Crystal & Symmetry & Method & Result & measured \\
\hline
triclinic C17H13BrN4O2 & #2 & r2SCAN+rVV10 & 2p orbital population per N atom (occupied states) 3.4; centre of gravity of the occupied N 2p states with respect to the top of the valence band -4.26 eV; 4p orbital population per Br atom (occupied states) 5.0; centre of gravity of the occupied Br 4p states with respect to the top of the valence band -2.24 eV & - \\
ZrSiAs & Pnma & r²SCAN & L* value 74; CIELAB a* 1; CIELAB b* (+ yellow, − blue) -2; C* 2 & - \\
Tl5Te3 & I4/mcm & r2SCAN+rVV10 & interband part of Im ε(ω) at a photon energy of 3 eV 23; interband part of Im ε(ω) at a photon energy of 5 eV 6.4 & - \\
tetragonal K2In3 & #139 & r²SCAN & average volume of potassium atoms by Bader partitioning 26.2 Å3; average volume of indium atoms by Bader partitioning 42.2 Å3 & - \\
cubic Zr6PtSn & #200 & r²SCAN & interband part of Im ε(ω) at a photon energy of 0.5 eV 76; interband part of Im ε(ω) at a photon energy of 0.75 eV 60; interband part of Im ε(ω) at a photon energy of 1 eV 51; interband part of Im ε(ω) at a photon energy of 1.25 eV 45; interband part of Im ε(ω) at a photon energy of 1.5 eV 49; interband part of Im ε(ω) at a photon energy of 2 eV 25 & - \\
monoclinic Mn2SnF6 & #12 & r2SCAN+U & average volume of manganese atoms by Bader partitioning 10.4 Å3; average volume of tin atoms by Bader partitioning 20.5 Å3; average volume of fluorine atoms by Bader partitioning 16.4 Å3 & - \\
clinopyroxene CaMnGe2O6 & - & HSE & theoretical band gap Eg 2.92 eV & band gap 3.44 eV (powder, diffuse reflectance) \\
orthorhombic TaMoRhPt & #47 & r²SCAN & enthalpy of formation -0.50 eV/atom & - \\
monoclinic Ti2Se & #12 & r²SCAN & shortest Ti–Se bond length 2.57 Å & - \\
monoclinic C2H6ClCuN7 & #14 & r2SCAN+rVV10 & bandgap pressure coefficient αP -5.9 meV/GPa; theoretical band-gap deformation potential dE_g/d ln V 0.10 eV; theoretical volume deformation potential of the minimum direct band gap 0.10 eV; relative change in magnetic moment per unit volumetric strain, (dM/M)/(dV/V) 0.06; B 16.3 GPa & - \\
monoclinic La4As2PTe & #10 & r2SCAN+rVV10 & barycentre of the filled part of the Te 5p band referenced to the Fermi energy -3.69 eV & - \\
orthorhombic Sc3RuGa2AlGe2 & #38 & r²SCAN & 3d orbital population per Sc atom (occupied states) 1.8; barycentre of the filled part of the Sc 3d band referenced to the Fermi energy -2.16 eV; 4d orbital population per Ru atom (occupied states) 7.6; barycentre of the filled part of the Ru 4d band referenced to the Fermi energy -2.11 eV; 4s orbital population per Ga atom (occupied states) 1.0; barycentre of the filled part of the Ga 4s band referenced to the Fermi energy -7.07 eV & - \\
tetragonal BaAgIn2Sn & #107 & r²SCAN & reflectivity at 450 nm 63 %; reflectivity at 550 nm 56 %; reflectivity at 633 nm 62 %; reflectivity at 650 nm 62 % & - \\
monoclinic La2Ni2Ge & #15 & r²SCAN & interband part of Im ε(ω) at a photon energy of 0.5 eV 55; interband part of Im ε(ω) at a photon energy of 0.75 eV 49; interband part of Im ε(ω) at a photon energy of 1 eV 39; interband part of Im ε(ω) at a photon energy of 1.25 eV 32; interband part of Im ε(ω) at a photon energy of 1.5 eV 28; interband part of Im ε(ω) at a photon energy of 2 eV 23 & - \\
orthorhombic LaRuIn4 & #63 & r²SCAN & absolute value of eQV_zz/h at the ruthenium nucleus 37.7 MHz; highest zero-field quadrupole resonance frequency of the Ru nuclei 10.3 MHz & - \\
rhombohedral RbNaCd2Br6 & #146 & r2SCAN+rVV10 & enthalpy of formation -1.34 eV/atom & - \\
AgCuBr3 & C2/c & r2SCAN+U+rVV10 & net magnetic moment μ 0.00 Bohr magnetons per atom & - \\
trigonal BaBi2O6 & #162 & r²SCAN & bulk/shear modulus ratio 2.41; compressional wave velocity 4.17 km/s; transverse wave speed cT 2.16 km/s; Debye-averaged speed of sound 2.41 km/s; Debye temperature TD 277 K; κ_min 0.70 W/(m·K) & - \\
orthorhombic CaCuAl3 & #62 & r²SCAN & reflectivity at 450 nm 66 %; reflectivity at 550 nm 63 %; reflectivity at 633 nm 60 %; reflectivity at 650 nm 60 % & - \\
monoclinic Zn2Sn2SbAs3 & #5 & HSE & theoretical band gap Eg 0.52 eV & - \\
triclinic Hg2NpBr4 & #2 & r2SCAN+U & magnetisation μ0M 0.19 T & - \\
monoclinic C14H17NO3 & #9 & r2SCAN+rVV10 shifted to the HSE06 gap & photon energy hν at the 1 per micron onset of direct absorption 3.98 eV; theoretical absorption edge offset above Eg 0.02 eV; photon energy hν at the 10 per micron onset of direct absorption 3.98 eV; direct-transition absorption coefficient α(589 nm) 0.00 per μm; ideal solar cell efficiency for a 0.5 μm thick absorber with direct absorption only 0.0 % & - \\
hexagonal Y3Mg3Ir2Pt & #189 & r²SCAN & unscreened Drude plasma energy 3.04 eV; unscreened plasma energy (minimum over polarisation directions) 2.64 eV; lowest volume plasmon energy Ep 9.02 eV; plasmonic FOM (−Re ε/Im ε) at 633 nm 0.30; fraction of incident sunlight absorbed by an opaque specimen 39 %; visible transmittance T_vis at a film thickness of 10 nm 24 % & - \\
orthorhombic CrN & #59 & r²SCAN & C11 239 GPa; C12 103 GPa; C13 91.0 GPa; C22 269 GPa; C23 114 GPa; C33 178 GPa & - \\